According to SCAN, a sheet of Bi3SbSe6 (remark: doubtful: it includes the strain energy of another functional's geometry) has an E_form of -0.28 eV per atom.
According to DFT (r2SCAN), SiS2O6 in P21/c, #14 has an E_form of -1.70 eV per atom.
As measured, TiO2 (phase not stated) has a formation enthalpy of -939.7 kJ/mol (298.15 K). According to rSCAN, TiO2 in P6222 (remark: doubtful: it includes the strain energy of another functional's geometry) has an E_form of -3.18 eV per atom.
According to DFT (PBEsol), HfTiNb4Mn2P4 in Pm, #6 has an E_form of -0.90 eV per atom.
At the PET-OMAD-S (machine-learned potential) level, TaNbMo2As8 in Cm, #8 shows an E_form of -0.44 eV per atom.
According to DFT (PBE), B20 cobalt monogermanide has an E_form of -0.19 eV per atom.
According to DFT (PBE), W2MoSi4Ge2 in C2, #5 has an E_form of -0.13 eV per atom.
At the DFT (PBE) level, LaYTa2O8 in C2, #5 (remark: doubtful: it includes the strain energy of another functional's geometry) shows an E_form of -3.22 eV per atom.
At the DFT (r2SCAN) level, Hf2CO in R-3m, #166 (remark: doubtful: it includes the strain energy of another functional's geometry) shows an E_form of -1.91 eV per atom.
According to AM05, K2ReICl5 in I4mm, #107 (remark: doubtful: it includes the strain energy of another functional's geometry) has an E_form of -1.10 eV per atom.
According to PET-OMat-S (machine-learned potential), W2MoSi6 in Fmmm, #69 has an E_form of -0.38 eV per atom.
When InP (F-43m) is measured, the formation enthalpy is -75 kJ/mol (298 K, thermochemical tables). According to MACE-MPA-0+D3(BJ) (machine-learned potential), zincblende indium phosphide has an E_form of -0.18 eV per atom.
According to TPSS, In4Ga2P3As3 in Cm, #8 has an E_form of -0.23 eV per atom.
At the optB88-vdW level, Si3C2Ge in P21 (remark: doubtful: it includes the strain energy of another functional's geometry) shows an E_form of 0.17 eV per atom.
At the DFT (PBE) level, Sn2Si9Ge in Fmm2, #42 shows an E_form of 0.17 eV per atom.
When InSb (F-43m) is measured, the formation enthalpy is -30.5 kJ/mol (cubic, 298 K). At the DFT (r2SCAN) level, indium antimonide-I (remark: doubtful: it includes the strain energy of another functional's geometry) shows an E_form of -0.24 eV per atom.